Simulation summary

[DFT (r2SCAN)] Li2MgPb in P63/mmc, +1.2% biaxial strain in the (10-10) plane: cell volume per atom = 23 Å^3/atom; vs observed: unstrained Li2MgPb (Fm-3m): volume 19.49 Å³/atom (diffraction)
[optB88-vdW] A-type yttria: cell volume per atom = 14 Å^3/atom; vs observed: Y2O3 (Ia-3): volume 14.91 Å³/atom (diffraction)
[hybrid DFT (HSE06)] ordered Sn0.25Ge0.75Se0.75Te0.25 in Pm, biaxially strained by -1.5% in the (001) plane: computed direct band gap = 0.945 eV
[PET-MAD-S 1.6 (machine-learned potential)] MoW2Se9 in P-3m1 (remark: without LO-TO splitting): maximum zone-center phonon frequency (no LO-TO splitting) = 320 cm-1
[vdW-DF-cx] TiVCl6 in P-31m: electronic density of states near the Fermi level (within about 0.2 eV) = 0.670 states/eV per atom, near-E_F spin polarization = 73.27 %, highest spin moment of any atom = 1.828 Bohr magnetons
[PET-OMAD-S+D3(BJ) (machine-learned potential)] SnZrHfS6 in P3m1: compression modulus = 47 GPa
[PET-OMat-S (machine-learned potential)] TlCu4S3 in P4/mmm: cell volume per atom = 18 Å^3/atom
[DFT (PBEsol)] Ta3N5 in Cmcm: cell volume per atom = 13 Å^3/atom; vs observed: volume 12.82 Å³/atom (diffraction)
[DFT (PBEsol)] GePbCSn in R3m: crystal density = 7.656 g/cm^3, mean nearest-neighbor separation = 2.422 Å, cell parameter a = 3.584 Å, c lattice constant = 48.03 Å, average distance from the Pb site to its first coordination shell = 2.267 Å
[DFT (r2SCAN)] bct tin in I4/mmm, biaxially strained by -2.4% in the (110) plane: electronic density of states near the Fermi level (within about 0.2 eV) = 0.510 states/eV per atom, mean Fermi speed = 15.96 10⁵ m/s, average in-plane stress (σ_xx + σ_yy)/2 (tensile > 0) = -1.070 GPa
[DFT (PBE)] L12 Ni3Fe: C44 = 128.0 GPa, highest spin moment of any atom = 2.897 Bohr magnetons; vs observed: C44 123 GPa (rectangular parallelepiped resonance), ordered moment 2.99 μB (Cu3Au type, for Fe, ordered state)
[PBE+D3(BJ)] rhombohedral antimony triselenide in R-3m: cell volume per atom = 26 Å^3/atom; vs observed: Sb2Se3 (Pnma): volume 26.92 Å³/atom (diffraction)
[vdW-DF2] FeLiP in P4/nmm, uniaxially strained by +3% along [001] (remark: without LO-TO splitting): maximum zone-center phonon frequency (no LO-TO splitting) = 363 cm-1
[DFT (PBE)] RuSi2 in Fm-3m (remark: without LO-TO splitting): maximum zone-center phonon frequency (no LO-TO splitting) = 249 cm-1
[DFT (PBEsol)] B2 ZnEr (remark: not the ground state): Debye temperature from elastic constants = 232.2 K
[DFT (r2SCAN)] MgHfH3 in Cmcm: computed bandgap energy = 0.0 eV
[r2SCAN+SOC] TaSeS, 2D form (remark: doubtful): E_vac − E_F = 5.6 eV
[revPBE+D3(BJ)] Cd2SeTe in R3m: computed direct band gap = 0.324 eV
[DFT (PBEsol)] YSc2N3 in Immm, +0.5% uniaxial strain along [100]: longest Sc bond length in the first coordination shell = 2.314 Å, mean transverse strain ε_trans = -0.098 %
[PBE0@PBE] Zr3Si3N8 in R3: computed bandgap energy = 4.5 eV
[DFT-LDA] SnNiSrH in P4/nmm, biaxially strained by +1.2% in the (100) plane: electronic density of states near the Fermi level (within about 0.2 eV) = 0.351 states/eV per atom, strain energy per atom = 1.545 meV per atom, average in-plane stress (σ_xx + σ_yy)/2 (tensile > 0) = 1.189 GPa
[DFT (PBEsol)] MnCdSSe in R3m (remark: not the ground state): E_f = -0.4 eV per atom
[RPBE+D3] SnGeSi2O8 in Cmmm, +0.8% biaxial strain in the (001) plane: hole effective mass (harmonic mean over directions) = 1.448 m_e
[DFT (PBEsol)] Hf2PbSrO6 in P4/mmm: cell volume per atom = 14 Å^3/atom